DFT results

We ran PET-OMAD-S (machine-learned potential) on orthorhombic Ti₂NbAl₅ [Pmm2] and found that its formation energy from the elements is -0.4 eV/atom.
When orthorhombic GaAlNP [Pmm2] is calculated with revPBE (remark: doubtful: it includes the strain energy of another functional's geometry), the formation energy from the elements is -0.5 eV/atom.
When trigonal SrCeO₃ [P3m1] is calculated with SCAN (remark: doubtful: it includes the strain energy of another functional's geometry), the formation energy from the elements is -3.4 eV/atom. Experimentally, SrCeO3 (Pnma) has a formation enthalpy of -1687 kJ/mol (298.15 K, solution calorimetry in HCl + KI).
When cubic CSiO₄ [F4̄3m] is calculated with DFT-PBE (remark: doubtful: it includes the strain energy of another functional's geometry), the formation energy from the elements is -1.6 eV/atom.
We ran DFT-PBEsol on rhombohedral Ag₅NBr₂ [R3̄m] and found that its formation energy from the elements is 0.3 eV/atom.
We ran DFT-PBE on cubic W₄Mn₂B [Fd3̄m] and found that its formation energy from the elements is 0.0 eV/atom.
We ran PET-OMat-S (machine-learned potential) on PtRh3CuAl3 [P4mm] and found that its formation energy from the elements is -0.9 eV/atom.
We ran PET-MAD-S 1.6+D3(BJ) (machine-learned potential) on orthorhombic Zn₅Hg₂SeTe₆ [Imm2] and found that its formation energy from the elements is -0.5 eV/atom.